Computed values

At the GFN1-xTB (tight binding) level, lead cadmium selenide (Pb$_3$CdSe$_4$) (space group No. 12) shows a volume of 25.6 Å³ per atom. According to rev-vdW-DF2, cesium potassium palladium carbide (CsKPdC$_2$) (space group No. 156) has a volume of 27.4 Å³ per atom. According to r2SCAN-L, zirconium tantalum carbide (ZrTaC$_2$) (space group No. 166) has a volume of 12.0 Å³ per atom. At the r2SCAN+SOC level, Mo$_2$SrGe$_2$C (space group No. 123) shows a volume of 17.2 Å³ per atom. At the rVV10 level, WNbSe$_3$Te (space group No. 156) shows a volume of 23.4 Å³ per atom. According to LDA, Ga$_7$P$_5$As$_2$ (space group No. 160) has a volume of 20.4 Å³ per atom. At the r²SCAN level, the Pt-Au compound PtAu$_3$ (space group No. 123) shows a volume of 16.9 Å³ per atom. According to LDA, MoMnFeAl (space group P4mm) (+3.6% biaxial strain in the (100) plane) has a volume of 12.5 Å³ per atom. At the GFN1-xTB (tight binding) level, AlIn$_3$NAs$_3$ (space group No. 25) (at a pressure of 2 GPa) (remark: doubtful: it relaxed to a cell whose proportions differ from the given one's by over 8%) shows a volume of 21.5 Å³ per atom. According to LDA, Cr2B (space group I4/mcm) has a volume of 8.9 Å³ per atom. As measured, it has a volume of 9.67 Å³/atom (diffraction). At the HSE06 level, V2TaNbC4 (space group Pmmm) shows a volume of 10.0 Å³ per atom. According to r²SCAN, CoNiAs (space group P4/nmm) has a volume of 12.2 Å³ per atom.